Formula & Symmetry & Case & Functional & Remark & Result & experiment \\
\hline
Cd4Zn2Se2Te3S & P1 & +1% biaxial strain in the (100) plane & Stillinger-Weber (force field) & - & strain energy 1.913 meV per atom; mean biaxial stress (tension positive) 1.074 GPa & - \\
GdCoSi (gadolinium cobalt silicide) & P4/nmm & - & r²SCAN & - & volume per atom 17.7 A^3/atom & - \\
Fr2WOCl5 & I4mm & at 4 GPa & HSE & - & volume per atom 26.2 A^3/atom & - \\
MgLaYAl intermetallic & F-43m & - & AM05 & - & E_form -0.26 eV/atom & - \\
Ag2TiSe3 (silver titanium selenide) & Imm2 & on the lattice of Ag2SnSe3 & r²SCAN & - & average nearest-neighbor distance 2.507 Å; ⟨dNN⟩ (Ti site, 4-fold coordination) 2.448 Å & - \\
gamma-H4NBr & P4/nmm & +1.5% uniaxial strain along [100] & HSE06+BSE & - & Eb^exc of the direct-exciton ground state 0.577 eV; spectral position of the lowest-energy bright exciton 5.059 eV; n at 589 nm including e–h interaction 1.861 & unstrained H4NBr (B2, Pm-3m): refractive index 1.7108 (at 589 nm) \\
ScTaAl4 intermetallic & F-43m & - & r²SCAN & - & lattice parameter a 7.350 Å; calculated density 5.583 g/cm^3; average nearest-neighbor distance 2.743 Å & - \\
elpasolite Cs2KCuF6 & - & -2.4% biaxial strain in the (111) plane, other dimensions held & AK13 & - & maximum atom-resolved spin moment 1.124 μB & - \\
Cu2HgIn2S5 (copper mercury indium sulfide) & Cm & - & PBEsol+D3 & - & E_form -0.61 eV/atom & - \\
TaVMoRu intermetallic & F-43m & - & GGA-PBEsol & - & E_form -0.27 eV/atom & - \\
Sr2Cu2HfSe5 & C2/m & - & Hartree-Fock & - & theoretical electronic band gap 6.27 eV & - \\
Cu3Sn2S2 (copper tin sulfide) & R-3m & - & PET-OMat-S (machine-learned potential) & without LO-TO splitting & highest Γ-point phonon frequency 316 cm-1 & - \\
L12 FePd3 & - & at 10 GPa & HSE & - & net spin moment 1.15 Bohr magnetons per atom & FePd3 (Pm-3m) at ambient pressure: saturation moment per atom 1.09 μB (experimental moment per formula unit) \\
TiPt2S3Se3 & P3m1 & -1.5% biaxial strain in the (0001) plane & rVV10 & - & lowest zone-centre optic mode frequency (negative when imaginary) 20.38 cm-1 & - \\
Sb2AsP9 & P1 & - & rev-vdW-DF2 & - & volume per atom 20.2 A^3/atom & - \\
AlClIBr & P1 & - & HSE06+D3(BJ) & doubtful & hole effective mass mh* harmonically averaged over directions 2.668 m_e & - \\
SnGe2Si7 & R3m & - & PET-OMat-S (machine-learned potential) & without LO-TO splitting & highest Γ-point phonon frequency 486 cm-1 & - \\
NaSrCO3F & P-6m2 & - & SevenNet-l3i5 (machine-learned potential) & - & lowest zone-centre optic mode frequency (negative when imaginary) -117.6 cm-1 & - \\
Cs2TiIBr4Cl & I4mm & - & DFT-LDA & - & Cs2TiBr4Cl2–Cs2TiI2Br4 mixing energy (I4/mmm endmembers as reference) 5.874 meV per atom & - \\
BeCdGe2As4 & I-42m & - & r²SCAN & - & lowest zone-centre optic mode frequency (negative when imaginary) 66.83 cm-1 & - \\
L12-ordered Au3Cu & - & -1.5% uniaxial strain along [111] & WC & - & density of electronic states g(E) within roughly 0.2 eV on either side of the Fermi level 0.304 states/eV per atom; Fermi velocity averaged over the Fermi surface 8.583 10⁵ m/s; strain energy 1.082 meV per atom; uniaxial stress (+ tensile, − compressive) -1.735 GPa & - \\
MgHg3SeTe3 & R3m & - & PET-MAD-S 1.6 (machine-learned potential) & - & Voigt–Reuss–Hill shear modulus 11.75 GPa; VRH Young's modulus 32.15 GPa; elastic stiffness constant C11 60.45 GPa; elastic stiffness constant C12 32.95 GPa; elastic stiffness constant C13 27.58 GPa; elastic stiffness constant C33 68.39 GPa & - \\
SrCaHf2N4 (strontium calcium hafnium nitride) & P4mm & -0.8% biaxial strain in the (001) plane & r²SCAN & - & volume per atom 16.0 A^3/atom & - \\
Rh2SbAsSe2 & P21 & - & HSE & - & mean nearest-neighbour (NN) distance of antimony for a coordination number of 4 2.564 Å; mean nearest-neighbour (NN) distance of arsenic for a coordination number of 4 2.482 Å & - \\
TiNb2WN4 (titanium niobium tungsten nitride) & Pmm2 & - & rev-vdW-DF2 & - & E_form -1.27 eV/atom & - \\
HfSn2PtS8 & C2/m & - & r²SCAN & - & volume per atom 22.8 A^3/atom & - \\
Sc3PdGa5 intermetallic & P-62m & - & MS-B86bl & - & volume per atom 17.5 A^3/atom & - \\
AuSeCl & P-1 & - & PET-OMAD-S+D3(BJ) (machine-learned potential) & - & volume per atom 24.0 A^3/atom & - \\
ScZn2SbO6 & R3 & +1.2% uniaxial strain along [0001] & GGA-PBEsol & - & theoretical electronic band gap 2.55 eV & - \\
Sr2BiSbO6 & R-3 & - & HSE & - & calculated density 6.784 g/cm^3; average nearest-neighbor distance 2.127 Å; lattice parameter a 5.988 Å; cell length c 14.24 Å; ⟨dNN⟩ (Sr site, 3-fold coordination) 2.497 Å & - \\
phosphorus(III) chloride & P63 & at 0.5 GPa & PBEsol+D3(BJ) & - & theoretical minimum vertical band gap 3.361 eV & - \\
AgMnInTe3 (silver manganese indium telluride) & P1 & -1.5% biaxial strain in the (100) plane & GGA-PBEsol & - & volume per atom 31.2 A^3/atom & - \\